Simulation summary

Al2SiO5 [Cmcm, #63] was studied in HSE06@PBE, where its calculated bandgap energy equals 7.6 eV. As measured, Al2SiO5 (Pnma) has a band gap of 9.1 eV (single crystal, XPS valence edge plus core-level electron energy loss onset). Within HSE03, a (001)-oriented surface of Nb4CrN5 [I4/mmm, #139] (t_film = 11.0 Å) (remark: not the ground state) is found to have a calculated bandgap energy of 0.0 eV. Within r2SCAN, LaPd2In [P63/mmc] is found to have a calculated bandgap energy of 0.0 eV. Within r2SCAN, ordered In0.8Al0.2As [I-4m2, #119] is found to have a calculated bandgap energy of 0.5 eV. Within PBE0@PBE, GaAlN2 [R-3m] is found to have a calculated bandgap energy of 4.1 eV. Within r2SCAN, a (10-10)-oriented surface of NiCuSb2 [P-3m1, #164] (t_film = 3.5 Å) is found to have a calculated bandgap energy of 0.0 eV. scandium oxide [R-3c, #167] was studied in LDA, where its calculated bandgap energy equals 4.1 eV. In the lab, Sc2O3 (Ia-3) shows a band gap of 6.0 eV (approximate). Ag5PS4ICl [Pm, #6] was studied in HSE06@PBE, where its calculated bandgap energy equals 2.3 eV. Within HSE06, a (10-10)-oriented surface of cadmium sulfide [P6_3mc, #186] (t_film = 7.3 Å) is found to have a calculated bandgap energy of 2.3 eV. As measured, bulk CdS (sphalerite, F-43m) has a band gap of 2.42 eV (298 K). Within revPBE+D3(BJ), Sb4As2PNF2 [Cm] is found to have a calculated bandgap energy of 0.0 eV. Within HSE06@PBE, ordered Sn0.5Si0.5O2 [Cmmm, #65] is found to have a calculated bandgap energy of 3.7 eV. Within HSE06@PBE, the (11-20) surface of wurtzite GaAs [P63mc] (6.1 Å film) is found to have a calculated bandgap energy of 1.5 eV. As measured, bulk GaAs (F-43m) has a band gap of 1.43 eV (bulk).